First-principles data

Task: estimate the HSE06 result for MgPdZn2 in P4/mmm.
Answer: density of states within about 0.2 eV of the Fermi level 0.251 states/eV per atom and mean Fermi velocity 12.31 10⁵ m/s

Q: What does rev-vdW-DF2 give for LiBaP in P-6m2 (remark: without LO-TO splitting)?
A: The highest zone-center phonon frequency is 375 cm-1.

Q: What does r2SCAN give for ScInS2 in P63/mmc (-4.5% biaxial strain in the (0001) plane, other dimensions held) (remark: without LO-TO splitting)?
A: The highest zone-center phonon frequency is 403 cm-1.

Task: estimate the PBEsol result for Ga7N3Sb2As2 in P1.
Answer: volume 18.1 Å³/atom

Task: estimate the LDA result for BaNaMg2In2 in P-3m1 (lattice parameters set to BaCaMg2In2 values).
Answer: calculated band gap 0.00 eV

Task: estimate the r2SCAN+rVV10 result for Ga2Al2BAs5 in R3m (+1.5% biaxial strain in the (10-10) plane, other dimensions held).
Answer: energy relative to the unstrained cell 5.807 meV/atom and mean in-plane stress, positive in tension 2.870 GPa

Task: estimate the HSE06 result for SrTe in P6_3/mmc (under 6 GPa).
Answer: lowest optical phonon at the zone centre (negative if imaginary) 97.25 cm⁻¹

Q: What does r2SCANh give for Na3Ag2AuF6 in C2/m?
A: The calculated band gap is 3.18 eV.

Task: estimate the r2SCAN result for Ag2AlInSeS3 in P1.
Answer: hole mass (harmonic mean over directions) 0.614 m_e, highest zone-centre vibration of the computed cell 425.9 cm⁻¹ and energy of mixing from Ag2In2SeS3 and Ag2Al2SeS3 in the C2 structure 0.951 meV/atom

Q: What does r2SCAN give for Ag2LaSi2 in P4/mmm?
A: The density of states within about 0.2 eV of the Fermi level is 0.399 states/eV per atom, the Drude plasma energy (mean over directions) is 5.455 eV, the Drude plasma energy (in the basal plane) is 4.812 eV, the Drude plasma energy (along c) is 6.553 eV, the resistivity times mean free path, ρλ (mean over directions) is 12.91 10⁻¹⁶ Ω m² and the resistivity times mean free path, ρλ (in the basal plane) is 15.87 10⁻¹⁶ Ω m².

Task: estimate the HSE06 result for Mg2CdP2 in P3m1 (lattice parameters set to Mg2ZnP2 values).
Answer: calculated band gap 1.57 eV

Q: What does PBEsol+D3 give for Mg2Cd3Se5 in I-4m2 (-0.5% biaxial strain in the (001) plane)?
A: The volume is 26.8 Å³/atom.

Q: What does r2SCAN give for Te in P3_121 (under 1 GPa)?
A: The volume is 34.1 Å³/atom.
In the lab, Te (P3121) at ambient pressure shows a volume of 33.94 Å³/atom (diffraction).

Q: What does HSE06 give for TlInO2 in R-3m?
A: The calculated smallest direct gap is 2.021 eV.

Task: estimate the vdW-DF3-opt1 result for sphalerite (ZnS) (+1.6% (110) biaxial strain, out-of-plane dimension fixed).
Answer: energy relative to the unstrained cell 5.375 meV/atom and mean in-plane stress, positive in tension 2.721 GPa

Task: estimate the LDA result for GeZr2S3Se3 in P3m1 (-1.5% (10-10) biaxial strain).
Answer: energy relative to the unstrained cell 2.868 meV/atom and mean in-plane stress, positive in tension -1.490 GPa

Task: estimate the r2SCAN result for LaSF in Pnma.
Answer: lattice constant a 6.941 Å, lattice constant b 4.221 Å, lattice constant c 9.304 Å, density 4.629 g/cm³ and mean distance to the nearest neighbour 2.582 Å
In the lab, LaSF (tetragonal PbFCl type, P4/nmm) shows a density of 5.54 g/cm³ (298 K, directly measured, not X-ray).

Q: What does HSE06 give for V2Al in I4/mmm?
A: The volume is 13.9 Å³/atom.

Q: What does DD-r2SCANH give for Sn3H12GaN in R3m?
A: The calculated band gap is 6.36 eV.

Q: What does HSE06 give for CaHgF4 in P4/mmm?
A: The volume is 14.1 Å³/atom.

Task: estimate the PBEsol result for MnInCd in Pmmm (remark: doubtful).
Answer: lattice constant c 5.811 Å

Task: estimate the r2SCAN result for TaIrNiZn in I-4m2 (remark: doubtful).
Answer: resistivity from phonons at 300 K (in the basal plane) 34.32 μΩ cm, resistivity from phonons at 300 K (along c) 59.13 μΩ cm, electron-phonon coupling constant λ 0.111 and electrons' mean free path at 300 K 31.62 nm

Task: estimate the M11-L result for ilmenite-type LiNbO3 (-0.5% (0001) biaxial strain).
Answer: calculated smallest direct gap 4.395 eV
Measurements on unstrained LiNbO3 (R3c) find a smallest direct gap of 3.9 eV (single crystal, 298 K, direct transition).

Task: estimate the CHGNet 0.3.0 (machine-learned potential) result for MgCdS2 in R3m (-0.75% (0001) biaxial strain).
Answer: energy relative to the unstrained cell 0.492 meV/atom and mean in-plane stress, positive in tension -0.448 GPa